DFT results

NiFe7 (space group R-3m, No. 166) / PBEsol+SOC / calculated bandgap energy 0.00 eV
Pb2TeBr2 (space group R-3m), on the lattice of Pb2TeI2 / rVV10 / calculated bandgap energy 1.63 eV
IrTiSi2 (space group Pmc21, No. 26) / HSE03 / calculated bandgap energy 0.00 eV
Al2CuSbSe2 (space group I-4m2, No. 119) / HSE06 hybrid DFT / calculated bandgap energy 1.13 eV
ZnAg2SiS4 (space group I-42m, No. 121) / HISS / calculated bandgap energy 2.90 eV; vs observed: ZnAg2SiS4 (Pc): optical gap = 3.28 eV (at an unstated temperature, by diffuse reflectance spectroscopy)
Nb2CSi (space group Pmn21, No. 31) / r2SCAN meta-GGA / calculated bandgap energy 0.00 eV
Y3Mg2Al (space group P4/mmm) / rev-vdW-DF2 / calculated bandgap energy 0.00 eV
BaSrSbF (space group P4/nmm) / r2SCANh / calculated bandgap energy 1.68 eV